DFT results

formula & space group & case & functional & result & experiment \\
\hline
monoclinic ReSnTeS$_2$Se & Cm & under biaxial strain of -3% in the (010) plane & HSE06 & DOS within ~0.4 eV of E$_F$ 0.284 states/eV per atom & - \\
HfInS2 & R-3m & - & PBEsol & elastic stiffness coefficient c$_{13}$ 6.79 GPa; elastic stiffness coefficient c$_{33}$ 98.73 GPa; elastic stiffness coefficient c$_{44}$ 2.76 GPa; ν$_H$ 0.335 & - \\
orthorhombic MgHg$_2$Zn$_3$Se$_6$ & Pmm2 & - & GW (G0W0@r2SCAN) & theoretical minimum direct band gap 1.429 eV; median energy of optical excitations 5.804 eV & - \\
orthorhombic ordered YSc$_{0.5}$Al$_{0.5}$N$_2$ & Pmmm & - & EV93 & direction-averaged hole mass m$_h$ (harmonic mean) 0.341 m_0 & - \\
YP5 & P21/m & +3% uniaxial strain along [100] & r²SCAN & energy relative to the unstrained structure 5.304 meV atom⁻¹; uniaxial stress σ (positive in tension) 2.842 GPa & - \\
monoclinic Ge$_2$Sb$_2$Se$_5$ & Cm & under uniaxial strain of +1% in the [100] direction & SOGGA & theoretical VBM–CBM gap 0.00 eV & - \\
CuClI & P-1 & P-1 order with 54% unlike pairs & TM & DOS within ~0.4 eV of E$_F$ 0.531 states/eV per atom & - \\
monoclinic C$_6$H$_4$N$_2$Se & P2$_1$/c & - & r2SCAN+D3(BJ) & volume 11.8 Å^3/atom & volume = 12.63 Å³/atom (291 K, diffraction) \\